Calculated properties

At the HSE06 level, the (100) facet of LaOBr (space group P4/nmm) (12.3 Å film) shows a calculated smallest direct gap of 4.997 eV. Experimentally, bulk LaOBr (P4/nmm) has an optical gap of 5.35 eV (powder, diffuse reflectance edge). At the r2SCAN level, a neutral Mg vacancy (site 2 of 2) in Sr2Mg2Sb3 (space group P-1) (28-atom cell, from the pure elements) shows a formation energy of 2.47 eV. At the PBEsol level, a neutral Cl-on-Tl antisite in TlO3Cl (space group R3m) (35-atom cell, from the pure elements) shows a formation energy of 3.81 eV. At the r2SCAN level, the (110) facet of AlNiS2 (space group I-42d) (3.7 Å film) shows an ionization potential of 5.36 eV. According to r2SCAN, a neutral tin-on-silicon antisite defect (site 4 of 4) in Sn3Si4 (space group C2/m) (42-atom cell) has a mean outward shift of the defect site's first shell of neighbours of 0.171 Å and a largest shift of a host atom of 0.173 Å. According to PBEsol, Ag2Ni7 (space group P-31m) has a lattice constant a of 4.449 Å and a lattice constant c of 6.215 Å. According to optB86b-vdW, an iridium dopant on a cobalt site (site 1 of 2) in Al4CuNiCo2 (space group Pmm2) (1 in 8) (remark: doubtful: it includes the strain energy of another functional's geometry) has a substitution energy of -0.68 eV. At the r2SCAN level, the (10-11) facet of Mn3Ge2 (space group R-3m) (4.2 Å film) (remark: doubtful) shows a work function of 4.25 eV. According to HSE06, Mo2S3Se (space group P-6m2) has a calculated widest gap near the Fermi level of 1.322 eV and a calculated gap between filled and empty levels of 1.322 eV. As measured, Mo2S3Se (alloy, P63/mmc) has an optical gap of 1.79 eV (1 layer, photoluminescence). According to HSE06, Zn substituting for Cd (site 3 of 3) in Cd3AsI3 (space group Pm) (1 in 12) (remark: doubtful: it includes the strain energy of another functional's geometry) has a substitution energy of -0.06 eV. At the HSE06 level, a neutral vacant barium site in Ga4AgBa2Ge3 (space group P-4m2) (30-atom cell, from the pure elements) (remark: doubtful: it includes the strain energy of another functional's geometry) shows a formation energy of 2.79 eV. At the r2SCAN level, a neutral Ca vacancy (next to 7 Au, 1 Ca and 6 Sn) in Ca2Au3Sn2 (space group C2/m) (42-atom cell) shows a density of states within about 0.4 eV of the Fermi level of 0.355 states/eV per atom. At the MS0 level, the (110) facet of Sn4Ru (space group Ccce) (11.0 Å film) shows a calculated band gap of 0.00 eV. At the r2SCAN level, Mo3Ga2B2 (space group Immm) (remark: doubtful: the cell and its end members may not have kept one structure) shows an energy of mixing from Mo3B4 and Mo3Ga4 in the Immm structure of 288.9 meV/atom. According to PBEsol+DMFT, NiPt2Fe3 (space group C2/m) has a largest lasting moment of a d shell in the paramagnet of 2.460 μB and a largest instantaneous moment of a d shell of 2.729 μB. According to r2SCAN-L, a neutral vacant nitrogen site (next to 3 Nb and 3 Ta) in Nb2Ta3N5 (space group P-6m2) (40-atom cell, from the pure elements) (remark: doubtful: it includes the strain energy of another functional's geometry) has a formation energy of 4.84 eV. At the optB86b-vdW level, Pt12WMg3 (space group P4/mmm) shows a density of states within about 0.4 eV of the Fermi level of 0.706 states/eV per atom. According to PBEsol, N substituting for O (4-fold site) in KLaTi2O6 (space group C2/m) (1 in 18) has a substitution energy of 5.36 eV. According to PBEsol, a neutral Ag-on-Al antisite (site 2 of 3) in Ba2Ag3Al4Sn (space group P-4m2) (30-atom cell) (remark: doubtful: it relaxed to a cell whose proportions differ from the given one's by over 8%) has a density of states within about 0.4 eV of the Fermi level of 0.543 states/eV per atom. According to r2SCAN, the (110) surface of Ti2ZnAl (space group P4/mmm) (5.9 Å film) has a density of states within about 0.2 eV of the Fermi level of 1.163 states/eV per atom. According to BEEF-vdW, Al substituting for Ga in perovskite YGaO3 (space group Pnma) (1 in 8) (remark: doubtful: it includes the strain energy of another functional's geometry) has a substitution energy of -3.11 eV. At the HSE06 level, the (110) facet of AgTeSe4 (space group P2/c) (4.0 Å film) (remark: doubtful: it includes the strain energy of another functional's geometry) shows a surface energy of 0.04 J/m2. At the r2SCAN level, the (11-20) surface of Nb4B2SnGe (space group P-6m2) (6.5 Å film) shows a density of states within about 0.2 eV of the Fermi level of 0.550 states/eV per atom. At the HISS level, the (110) facet of AlNi2Nb (space group P4/mmm) (17.6 Å film) (remark: doubtful: it includes the strain energy of another functional's geometry) shows a surface energy of 2.22 J/m2.